First-principles data

## K2ZnZrO4 (space group F-43m)
DFT-PBE results
energy of formation: -2.00 eV/atom

## Bi$_2$Sb$_2$Se$_3$Te$_3$ (space group Cm, no. 8)
DFT (LDA) results
volume: 29.1 Å³/atom

## W$_2$MoO$_9$ (space group Cmmm, no. 65)
PET-OMat-S (machine-learned potential) results
lowest optical phonon at the zone centre (negative if imaginary): -326.5 cm⁻¹

## Ga$_3$NPAs (space group P3m1, no. 156)
DFT-PBEsol results
energy of formation: -0.18 eV/atom

## CdSnSe$_2$ (space group P4mm, no. 99)
rVV10 results
energy of formation: -0.25 eV/atom

## Sr$_2$ZrHfO$_6$ (space group P4/mmm, no. 123), at 8 GPa
DFT-r2SCAN results
calculated band gap: 4.12 eV

## CoNiAl$_2$ (space group P4/mmm, no. 123), at 6 GPa
DFT-PBEsol results
density of states within about 0.2 eV of the Fermi level: 0.532 states/eV per atom
mean Fermi velocity: 3.942 10⁵ m/s

## α-Ti (space group P63/mmc), +0.5% biaxial strain in the (0001) plane
DFT-PBEsol results
density of states within about 0.2 eV of the Fermi level: 1.058 states/eV per atom
mean Fermi velocity: 2.769 10⁵ m/s
energy relative to the unstrained cell: -0.029 meV/atom
mean in-plane stress, positive in tension: 1.018 GPa

## Pt$_3$NiAl$_4$ (space group R3, no. 146), +1% biaxial strain in the (0001) plane
DFT-r2SCAN results
density of states within about 0.2 eV of the Fermi level: 0.184 states/eV per atom
energy relative to the unstrained cell: 2.864 meV/atom
mean in-plane stress, positive in tension: 3.185 GPa

## TaNbN$_2$ (space group P4/mmm, no. 123)
DFT-PBE results
density of states within about 0.2 eV of the Fermi level: 0.395 states/eV per atom
mean Fermi velocity: 8.725 10⁵ m/s

## PbSiC$_2$ (space group P3m1, no. 156)
DFT-PBE results
density: 7.472 g/cm³
mean distance to the nearest neighbour: 2.015 Å
lattice constant a: 3.420 Å
lattice constant c: 11.38 Å
mean distance from the Pb site to its 4 nearest neighbours: 2.217 Å

## ZrTi3Si4 (space group Pmmm)
DFT-PBEsol results
volume: 15.0 Å³/atom

## KNbSe$_3$ (space group R3m, no. 160)
DFT-r2SCAN results
mean electron mass: 0.42 m_e

## CoPd$_2$Si$_6$ (space group Immm, no. 71)
DFT-PBEsol results
density of states within about 0.2 eV of the Fermi level: 0.196 states/eV per atom

## ZrTiNb2N4 (space group R3m)
optB88-vdW results
density of states within about 0.2 eV of the Fermi level: 0.405 states/eV per atom

## IrRuNi$_2$Si$_4$ (space group Pm, no. 6)
PET-OMat-S (machine-learned potential) results
volume: 13.2 Å³/atom

## La$_2$FeAlO$_6$ (space group P4/mmm, no. 123)
DFT-PBEsol results
energy of formation: -2.93 eV/atom

## Cd$_7$S$_5$Se$_2$ (space group I$\bar{4}$m2, no. 119)
PBEsol+U results
calculated band gap: 0.78 eV

## rock-salt AgI
DFT (LDA) results
remark: without LO-TO splitting
top optical phonon: 76 cm-1
measured: AgI (P63mc): highest zone-centre phonon 112 cm⁻¹ (nanostructure, Raman scattering)

## NbW$_3$S$_8$ (space group Imm2, no. 44), -1% biaxial strain in the (010) plane
r²SCAN+D3(BJ) results
longest distance from S to its first shell of neighbours: 2.446 Å
strain normal to the (010) plane: 0.328 %

## MnFeNi6 (space group Fm-3m)
DFT-PBEsol results
net moment: 1.22 μB/atom

## Y$_2$O$_3$ (space group P4$_2$/mcm, no. 132)
DFT-PBEsol results
volume: 15.6 Å³/atom
measured: Y2O3 (Ia-3): volume 15.07 Å³/atom (298 K, diffraction)

## Pb$_3$ZrNb$_2$O$_9$ (space group Pm, no. 6)
SevenNet-l3i5 (machine-learned potential) results
volume: 14.4 Å³/atom

## Pb$_4$C$_3$Ge (space group P$\bar{4}$3m, no. 215)
DFT-PBE results
density of states within about 0.2 eV of the Fermi level: 0.204 states/eV per atom
shear modulus (Hill average): 31.73 GPa
Young's modulus (Hill average): 81.18 GPa
elastic constant C11: 91.65 GPa
elastic constant C12: 46.18 GPa
elastic constant C44: 39.67 GPa